DFT results

| formula | space group | theory | remark | result | expt. |
|---|---|---|---|---|---|
| europium hexaboride | Pm-3m, #221 | DFT (r2SCAN) | - | lattice parameter a 4.149 angstrom | a = 4.19 Å (CaB6 type, neutron powder diffraction) |
| jeppeite (potassium hexatitanate) | - | r2SCAN0 | - | computed minimum direct band gap 5.72 eV | band gap = 3.5 eV (powder) |
| nickel orthoborate | Pnnm, #58 | DFT (PBEsol) | - | high-frequency dielectric constant ε$_{∞}$ 7.43 | - |
| AlN | F-43m | optB88-vdW | - | computed band gap 3.48 eV | band gap = 5.4 eV (zincblende, indirect) |
| PbTaSe$_{2}$ | P-6m2, #187 | r2SCAN+D3 | - | volume per atom 24.0 Å^3/atom | volume = 23.96 Å³/atom (diffraction) |
| rock-salt LaS | Fm-3m | rev-vdW-DF2 | - | frequency of the q = 0 transverse optical mode 264 cm⁻¹ | - |
| SiP2O7 | Pa-3 | DFT (r2SCAN) | without LO-TO splitting | top zone-centre optical mode 1362 cm⁻¹ | highest zone-centre phonon = 1234 cm⁻¹ (cubic, polycrystal, Ag mode, Raman spectroscopy) |
| NaSi$_{3}$BO$_{8}$ | P-1, #2 | r2SCAN+rVV10 | - | lattice parameter a 6.797 angstrom; cell parameter along the b axis 7.152 angstrom; c 7.411 angstrom; unit-cell parameter α 115.71 degrees; angle between the a and c axes 100.58 degrees; γ 106.96 degrees | a = 7.839, b = 12.373, c = 6.807 Å (triclinic feldspar, B ordered in T1o, single crystal, 300 K, C-1 setting, single-crystal X-ray diffraction, on the paper's own axes) |